Simulation summary

LiAgCuS2 (C2/m) | SevenNet-0 (machine-learned potential) (remark: without LO-TO splitting) | top zone-centre optical mode 463 cm⁻¹
hexagonal zinc monoselenide, +1.2% isotropic strain within the (10-10) plane | PBEsol+D3 (remark: without LO-TO splitting) | top zone-centre optical mode 236 cm⁻¹; vs experimental value: unstrained ZnSe (zinc blende, F-43m): highest zone-centre phonon 205 cm⁻¹ (powder, 300 K, Raman scattering)
ilmenite-type magnesium metastannate | DFT (LDA) (remark: without LO-TO splitting) | top zone-centre optical mode 633 cm⁻¹
CdCl₆K₂Pb (P4/mmm) | SevenNet-l3i5 (machine-learned potential) (remark: without LO-TO splitting) | top zone-centre optical mode 243 cm⁻¹
niobium monophosphide (I4₁md), +0.5% isotropic strain within the (001) plane | PET-OMat-S (machine-learned potential) (remark: without LO-TO splitting) | top zone-centre optical mode 363 cm⁻¹; vs experimental value: unstrained NbP (I41md): highest zone-centre phonon 391 cm⁻¹ (single crystal, Raman at room temperature)
GeNiPtSi (Pmn2₁) | MACE-MPA-0 (machine-learned potential) (remark: without LO-TO splitting) | top zone-centre optical mode 329 cm⁻¹
AlLu₂Mg (Fm-3m) | DFT (PBEsol) (remark: without LO-TO splitting) | top zone-centre optical mode 246 cm⁻¹
Ge3Si (P-4m2), +3% shear strain between [100] and [001] | DFT (PBE) (remark: without LO-TO splitting) | top zone-centre optical mode 379 cm⁻¹
HfTe2, sheet | DFT (PBE) (remark: without LO-TO splitting) | top zone-centre optical mode 178 cm⁻¹
ordered Sn₀.₁₂₅Si₀.₈₇₅ (P-43m), under uniaxial strain of +0.5% in the [110] direction | PET-OMat-S (machine-learned potential) (remark: without LO-TO splitting) | top zone-centre optical mode 474 cm⁻¹
Zr2NbCN2 (Pm) | MACE-MPA-0 (machine-learned potential) (remark: without LO-TO splitting) | top zone-centre optical mode 589 cm⁻¹
S₄SnTi (P-3m1), +2.4% isotropic strain within the (0001) plane | PBE+D3(BJ) (remark: without LO-TO splitting) | top zone-centre optical mode 355 cm⁻¹
O₄PbSn₃, ultrathin sheet, -1.6% in-plane uniaxial strain perpendicular to the shortest lattice vector | DFT (PBEsol) (remark: without LO-TO splitting) | top zone-centre optical mode 532 cm⁻¹
CO₄Si (P321) | MACE-MPA-0 (machine-learned potential) (remark: without LO-TO splitting) | top zone-centre optical mode 1308 cm⁻¹
K₂NbO₆Ta (Pm), -1.5% isotropic strain within the (001) plane | PET-MAD-S 1.6 (machine-learned potential) (remark: without LO-TO splitting) | top zone-centre optical mode 797 cm⁻¹
β-beryllium monoxide | DFT (PBE) (remark: without LO-TO splitting) | top zone-centre optical mode 956 cm⁻¹; vs experimental value: BeO (bromellite, P63mc): highest zone-centre phonon 1097 cm⁻¹ (Raman)
wurtzite SiGe (P63mc), -3% uniaxial strain along [11-20] | PW91 (remark: without LO-TO splitting) | top zone-centre optical mode 411 cm⁻¹; vs experimental value: Si0.5Ge0.5 (diamond-type random alloy, Fd-3m): highest zone-centre phonon 490 cm⁻¹ (film, 300 K, Raman scattering)
AlGaN₆Sc₄ (C2/m), +2.4% isotropic strain within the (001) plane | DFT (PBEsol) (remark: without LO-TO splitting) | top zone-centre optical mode 631 cm⁻¹
Cu2GaScO4 (P-3m1) | MACE-MPA-0 (machine-learned potential) (remark: without LO-TO splitting) | top zone-centre optical mode 680 cm⁻¹
CoGaInLa (Cmmm) | MACE-MPA-0 (machine-learned potential) (remark: without LO-TO splitting) | top zone-centre optical mode 214 cm⁻¹
ordered Ge₀.₅Sn₀.₅Se₂, ultrathin sheet, biaxial strain ε_∥ = +0.8% | DFT (LDA) (remark: without LO-TO splitting) | top zone-centre optical mode 283 cm⁻¹
AlCu₂GaO₄ (P-3m1) | DFT (PBEsol) (remark: without LO-TO splitting) | top zone-centre optical mode 775 cm⁻¹
cubic potassium tantalum oxide | DFT (PBE) (remark: without LO-TO splitting) | top zone-centre optical mode 506 cm⁻¹; vs experimental value: highest zone-centre phonon 543 cm⁻¹ (powder, 300 K, infrared reflectivity)
ordered Mg₀.₅Zn₀.₅Se (Pmc2₁) | DFT (PBE) (remark: without LO-TO splitting) | top zone-centre optical mode 281 cm⁻¹
CSi₃ (R3m) | GFN1-xTB (tight binding) (remark: doubtful: it relaxed to a cell whose proportions differ from the given one's by over 8%; without LO-TO splitting) | top zone-centre optical mode 636 cm⁻¹
ordered PdGe₀.₅Si₀.₅ (P2₁) | SevenNet-l3i5 (machine-learned potential) (remark: doubtful: it relaxed to a cell whose proportions differ from the given one's by over 8%; without LO-TO splitting) | top zone-centre optical mode 310 cm⁻¹
AgNa₃O (Pm-3m) | DFT (LDA) (remark: without LO-TO splitting) | top zone-centre optical mode 378 cm⁻¹
aluminium nitride | DFT (PBEsol) (remark: without LO-TO splitting) | top zone-centre optical mode 716 cm⁻¹; vs experimental value: AlN (F-43m): highest zone-centre phonon 646 cm⁻¹ (film, infrared spectroscopic ellipsometry)
indium(II) sulfide (Fm-3m) | DFT (PBEsol) (remark: without LO-TO splitting) | top zone-centre optical mode 133 cm⁻¹; vs experimental value: InS (Pnnm): highest zone-centre phonon 317.6 cm⁻¹ (single crystal, 300 K, Raman scattering)
AuAlSe2 (P63/mmc) | SevenNet-0 (machine-learned potential) (remark: without LO-TO splitting) | top zone-centre optical mode 343 cm⁻¹
alpha-cristobalite silicon(IV) oxide, under uniaxial strain of -1.2% in the [100] direction | DFT (PBEsol) (remark: without LO-TO splitting) | top zone-centre optical mode 1186 cm⁻¹; vs experimental value: unstrained SiO2 (P41212): highest zone-centre phonon 1196 cm⁻¹ (powder, infrared spectroscopy)
Sc3SnC (Pm-3m) | DFT (PBEsol) (remark: without LO-TO splitting) | top zone-centre optical mode 516 cm⁻¹